{"formula": "W2NiB3", "sg": "Cmcm", "xc": "r2SCAN meta-GGA", "cell volume per atom [Å³ per atom]": 9.6}
{"formula": "TaNi₅IrSi", "sg": "P4/mmm", "xc": "the learned potential PET-OMATPES, at its own relaxed structure and not DFT's", "equilibrium volume predicted by a machine-learned interatomic potential [Å³ per atom]": 11.82, "MLIP formation energy (MLIP-relaxed structures) [eV/atom]": -0.428, "machine-learned force field energy above the hull of competing phases at MLFF-optimised geometries [meV per atom]": 35}
{"formula": "AgTaTe₃", "sg": "Cmcm", "xc": "r2SCAN meta-GGA", "calculated bandgap energy [eV]": 0.00}
{"formula": "Cs₂RuH₆Te", "sg": "Imm2", "xc": "r2SCAN meta-GGA", "E_form [eV/atom]": -0.30}
{"formula": "Li₂NiFeO₄", "sg": "P-1", "xc": "r2SCAN meta-GGA", "crystallographic density D_x [g/cm³]": 4.59, "cohesion energy [eV/atom]": 4.69}
{"formula": "(ClOF₃)₂(Cl₂)", "sg": "P-1", "xc": "r²SCAN+rVV10", "cell volume per atom [Å³ per atom]": 16.7}
{"formula": "CaCu₄Au", "sg": "F-43m", "xc": "r2SCAN meta-GGA", "E_form [eV/atom]": -0.21}
{"formula": "CsCoO₂", "sg": "I-42d", "xc": "HSE06 hybrid DFT", "calculated bandgap energy [eV]": 2.89}
{"formula": "RbTlSe", "sg": "Pnma", "xc": "r²SCAN+rVV10", "modulus of elasticity in shear [GPa]": 8, "tensile modulus [GPa]": 20}
{"formula": "RbSr(CO3)F", "sg": "P-6m2", "xc": "HSE06 hybrid DFT", "E_form [eV/atom]": -2.50}
{"formula": "HgBr₂", "sg": "Cmc2₁", "xc": "HSE06 hybrid DFT", "calculated bandgap energy [eV]": 3.23, "lab value": "band gap 3.3 eV"}
{"formula": "1144-type CsSrFe₄As₄", "xc": "r2SCAN meta-GGA", "cell volume per atom [Å³ per atom]": 22.1}
{"formula": "Ca₂NiF₇", "sg": "C2/m", "xc": "r²SCAN+U", "cell volume per atom [Å³ per atom]": 13.7}
{"formula": "MnFeIr₂", "sg": "P4/mmm", "xc": "GGA-PBE", "crystallographic density D_x [g/cm³]": 15.56, "energy relative to competing phases [meV per atom]": 30, "cohesion energy [eV/atom]": 6.06, "D(E_F) [per eV per atom]": 0.78}
{"formula": "Sc₃Mn₂P₃", "sg": "P4/nmm", "xc": "GGA-PBEsol", "remark": "the magnetic order is undecided", "maximum on-site magnetic moment [μB]": 1.64, "spontaneous magnetization [T]": 0.33, "Fermi-level spin polarization magnitude [%]": 9, "lowest energy among non-FM spin configurations, referenced to FM [meV per magnetic atom]": 0.0}
{"formula": "elpasolite K₂NaAlF₆", "xc": "HSE06 hybrid DFT", "calculated bandgap energy [eV]": 9.65}